First-principles data

Within GGA-PBEsol, Heusler ScCu2Ga [Fm-3m] is found to have a bulk modulus of 120 GPa.
wurtzite MgTe was studied in PET-OMAD-S (machine-learned potential), where its bulk modulus equals 36 GPa.
Within EAM (force field), AgCuAl2 [P2/m] (remark: doubtful: it relaxed to a cell whose proportions differ from the given one's by over 8%) is found to have a bulk modulus of 121 GPa.
Within GGA-PBEsol, TaWGe [P3m1] is found to have a bulk modulus of 180 GPa.
B2 RuAl [Pm-3m] (at 3 GPa) was studied in GGA-PBEsol, where its bulk modulus equals 234 GPa. Measurements on RuAl (Pm-3m) at ambient pressure find a bulk modulus of 208 GPa (polycrystal, experimental column of Table 8).
TiTaC2 [P4/mmm] was studied in PET-OMAD-S (machine-learned potential), where its bulk modulus equals 271 GPa.
Ta2Co [I4/mcm] was studied in PET-OMAD-S (machine-learned potential), where its bulk modulus equals 207 GPa.
NaCl-type InP was studied in PET-OMAD-S (machine-learned potential), where its bulk modulus equals 80 GPa. Experiment gives it a bulk modulus of 130 GPa (NaCl, high-pressure phase, extrapolated to zero pressure, ADXD).
AlB2P2As [I-4m2] was studied in WC, where its bulk modulus equals 124 GPa.
Within GGA-PBEsol, TiTaB2 [P4/mmm] (on the lattice of TiTaC2) is found to have a bulk modulus of 331 GPa.
Within GGA-PBEsol, ScGa2AlN4 [Cmmm] is found to have a bulk modulus of 229 GPa.
γ-MoC [P-6m2] (at 2.5 GPa) was studied in PET-OMAD-S (machine-learned potential), where its bulk modulus equals 334 GPa.